Ir₃Fe in P4/mmm, calcium-on-iron substitution (Ca(Fe)), 1 in every 8 substituted by r²SCAN → mean density of states in a window of roughly ±0.4 eV centred on E_F 0.904 states/eV per atom, spin polarization near the Fermi level 4.19 %, total magnetic moment per cell 3.724 μB, maximum site-projected spin moment 3.254 μB
LaScO3 in P-6m2, (11-20) surface, 17.8 Å film by r²SCAN → surface energy γ 1.71 J m-2
TaSnPtS6 in P1, V substituting for Ta, 1 in 4 by optB88-vdW (remark: doubtful: it includes the strain energy of another functional's geometry) → ΔE_sub -0.06 eV
Nb2VPd9 in P4/mmm by PBEsol → mean density of states in a window of roughly ±0.4 eV centred on E_F 0.948 states/eV per atom, spin polarization near the Fermi level 48.00 %, maximum site-projected spin moment 2.125 μB
PuSb in Fm-3m by HSE06 → mean density of states in a window of roughly ±0.4 eV centred on E_F 1.361 states/eV per atom, spin polarization near the Fermi level 85.67 %, maximum site-projected spin moment 5.008 μB [experiment: ordered moment = 0.75 μB (for Pu, at a low temperature, by neutron diffraction, on a single crystal)]
PoHgSe₂ in C2/m by PET-MAD-S 1.6+D3(BJ) (machine-learned potential) → G_H 13.90 GPa, polycrystalline Young's modulus (Hill) 36.09 GPa, Voigt-Reuss-Hill Poisson ratio ν_VRH 0.298
In5AlP2As4 in P3m1, Te substituting for P (next to 3 Al and 1 In), 1 in 8 by optB86b-vdW (remark: doubtful: it includes the strain energy of another functional's geometry) → ΔE_sub 0.24 eV
cubic copper nitride, rhodium-on-copper substitution (Rh(Cu)), 1 in every 24 substituted by r²SCAN → ΔE_sub 1.16 eV
Au₄Fe in I4/mmm, (001) slab, film thickness 9.9 Å by EAM (force field) → surface energy γ 1.01 J m-2
HfPdNiAl in P-3m1 by r²SCAN → calculated band-gap energy 0.00 eV
ordered Ta₀.₅Nb₀.₅Mo in Cmm2, (010) slab, film thickness 6.9 Å by r²SCAN → surface energy γ 2.77 J m-2
Zn₈S₆TeSe in Pm by Stillinger-Weber (force field) → volume per atom 21.4 Å^3/atom
W₃Se₂Te₄ in P-6m2, neutral tellurium-site vacancy (V(Te)) (site 1 of 2), relative to the pure elements, supercell of 36 atoms by r²SCAN (remark: doubtful: it includes the strain energy of another functional's geometry) → energy of formation 2.24 eV
Pr₂S₂Te in I4/mmm by PBEsol → volume per atom 26.7 Å^3/atom
HfSr₆O₈ in Fm-3m by PBEsol → G_H 59.20 GPa, polycrystalline Young's modulus (Hill) 146.8 GPa, elastic stiffness c11 179.0 GPa, elastic stiffness c12 51.53 GPa, elastic stiffness c44 56.36 GPa, Voigt-Reuss-Hill Poisson ratio ν_VRH 0.240
Al₅InAs₆ in C2 by PET-OMAD-S (machine-learned potential) → E_f -0.39 eV/atom
BeSrAsH in P3m1, (11-20) slab, film thickness 4.0 Å by r²SCAN → IP 4.24 eV
Zn₂Zr₃La₂, slab model of the (11-20) surface, with a thickness of about 8 Å, orientation given in the ordered crystal's own axes by PBEsol → WF 3.38 eV
wolframite-type InVO4 in P2/c, Al substituting for V, 1 in 4 by HISS → calculated HOMO-LUMO energy gap ΔE_HL 3.010 eV, total magnetic moment per cell 2 μB, maximum site-projected spin moment 0.846 μB
ZrHfS₂Te₂ in P2/m by rVV10 → volume per atom 27.4 Å^3/atom
Rb₂GeClBr₃ in Immm, (100) slab, film thickness 10.3 Å by HSE06 → IP 5.17 eV
Hf4ZnInC2 in P-6m2 by SCAN+rVV10 → mean density of states in a window of roughly ±0.4 eV centred on E_F 0.455 states/eV per atom
CaAl2O4 in P21/m, Sc substituting for Ca, 1 in 4 by PBEsol+SOC → total magnetic moment per cell 1 μB, maximum site-projected spin moment 0.601 μB, maximum magnitude of the site-projected orbital moment 0.007 μB
Zn₃CdMg₃O₇ in Cm, neutral zinc-site vacancy (V(Zn)) (site 3 of 3), 28-site supercell by HSE06 → calculated max. energy gap near E_F 1.129 eV, calculated HOMO-LUMO energy gap ΔE_HL 0.759 eV, total magnetic moment per cell 2 μB, maximum site-projected spin moment 0.729 μB
Cd₂NaCsSb₂ in P-3m1, (11-20) slab, film thickness 7.3 Å by LDA (remark: doubtful: it includes the strain energy of another functional's geometry) → surface energy γ 0.45 J m-2
AlCoCl₆, zinc-on-cobalt substitution (Zn(Co)) in a sheet, 1 in every 4 substituted by LDA (remark: doubtful) → WF 7.09 eV
Ga₆InP₇ in R3, neutral phosphorus-site vacancy (V(P)) (site 3 of 3), 28-site supercell by r²SCAN → total magnetic moment per cell 1 μB, maximum site-projected spin moment 0.081 μB
Sb₄S₂SeTe₃ in Cm, isolated sheet, 1L by r2SCAN+D3(BJ) → cleaving energy 0.34 J m-2
PbZnSeTe, sheet by HSE06 (remark: doubtful) → conduction band minimum below the vacuum level 4.08 eV
Al₂GaBN₄ in I-4, (100) slab, film thickness 8.5 Å by mTASK (remark: doubtful: a missing or small moment may come from starting with too little spin, or none) → conduction band minimum below the vacuum level 5.45 eV
layered RhLiO₂, (11-20) slab, film thickness 9.1 Å by HSE06 → IP 4.97 eV
Pb₅S₂SeTe₂ in C2/m, (010) slab, film thickness 6.5 Å by r²SCAN → IP 4.53 eV